Compound & Space group & System & expt. & Theory & Remark & Result \\
\hline
La$_{2}$PtLi & Pmc2$_{1}$ & - & - & r2SCAN meta-GGA & - & density 7.493 g/cm^3; mean nearest-neighbour distance 2.871 Å; lattice parameter along the a axis 4.658 Å; lattice constant b 6.252 Å; c-axis lattice parameter 7.303 Å; average of the 9 shortest interatomic distances from the Li site 3.127 Å \\
Sr$_{2}$BiTaO$_{6}$ & Amm2 & same cell size and shape as Ba$_{2}$BiTaO$_{6}$ & - & r2SCAN meta-GGA & - & mean nearest-neighbour distance 2.105 Å; average of the 11 shortest interatomic distances from the Sr site 3.081 Å \\
NbW$_{2}$S$_{8}$ & P$\bar{3}$m1 & - & - & vdW-DF2 & doubtful: it relaxed to a cell whose proportions differ from the given one's by over 8% & mean atomic volume 28 Å³ per atom \\
Ga$_{2}$Te$_{5}$ (digallium pentatelluride) & C2/c & - & - & r2SCAN+rVV10 & - & mean atomic volume 32 Å³ per atom \\
cubic barium metatitanate & Pm$\bar{3}$m & at a pressure of 12 GPa & BaTiO3 (Pm-3m) at ambient pressure: volume 13.61 Å³/atom (diffraction) & r2SCAN meta-GGA & - & mean atomic volume 12 Å³ per atom \\
Lu$_{3}$Ta$_{2}$N$_{5}$O$_{2}$ & I4/mmm & - & - & r2SCAN meta-GGA & - & electron effective mass 0.17 m_e \\
NiSe$_{2}$ (nickel diselenide) & C2/m & +2.4% equibiaxial strain in (001) & - & HSE12 & - & calculated bandgap energy 0.0 eV \\
Mo$_{2}$IrAg$_{2}$Pt$_{3}$ & Pmm2 & - & - & DFT-LDA & - & electronic density of states near the Fermi level (within about 0.2 eV) 0.953 states/eV per atom \\
CdSnAsP & P1 & - & - & PET-OMat-S (machine-learned potential) & - & mean atomic volume 28 Å³ per atom \\
IrPtNi$_{3}$Al$_{5}$ & P4mm & - & - & DFT-LDA & - & electronic density of states near the Fermi level (within about 0.2 eV) 0.336 states/eV per atom \\
C$_{2}$H$_{6}$Br$_{5}$SeTa & Cmc2$_{1}$ & - & - & RS-DDH & - & calculated bandgap energy 3.8 eV \\
ordered Hf$_{0.5}$Zr$_{0.5}$S$_{1.75}$Se$_{0.25}$ & P3m1 & uniaxially strained by +1% along [0001] & - & DFT-LDA & - & calculated minimum direct energy gap 0.933 eV \\